CuPbOBr (P4/nmm, #129) | HSE06+D3 | theoretical band gap 1.95 eV
Au2Pb (Pbcn) | r²SCAN | average volume per atom 21.6 Å^3/atom; vs experiment: Au2Pb (Fd-3m): volume 20.75 Å³/atom (diffraction)
Hf$_3$P$_2$(001) slab (Pnma, #62) | r²SCAN | surface energy σ 1.83 J/m2
AlLaSi (P4/nmm, #129) | r²SCAN (remark: the magnetic order is undecided) | maximum local magnetic moment 0.05 μB | saturation magnetisation μ_0M_s 0.02 T | magnitude of the spin polarization at the Fermi level 0.0 % | ferromagnetic stabilization energy relative to the lowest competing magnetic order 0.1 meV per magnetic atom
OV⁰ (Sn+Sn+Sn cap) in 3C-SiC at strain ε = (+0.8, +0.8, −1.5)% | r²SCAN with broken-symmetry determinants | ΔE$_{ST}$ (singlet minus triplet) 0.17 eV
Au$_3$CsS$_2$ (P-3m1, #164) | r²SCAN+rVV10 | net magnetization 0.00 μB/atom
Pt$_2$Pd$_2$W (R-3m, #166) | r²SCAN | density 17.11 g cm⁻³ | energy relative to competing phases 116 meV atom⁻¹ | cohesive energy per atom 5.62 eV/atom | DOS at the Fermi level 1.06 per eV per atom
Si, doped with 10^19.83 cm⁻³ Ga, grown at 900 °C | VASP (PBEsol) | log10 p (cm^-3) 19.83 | acceptor level above the valence band maximum 0.0362 eV | log₁₀ of the solubility C$_{sol}$ in cm⁻³ 19.88 | thermodynamic supersaturation -0.0148 eV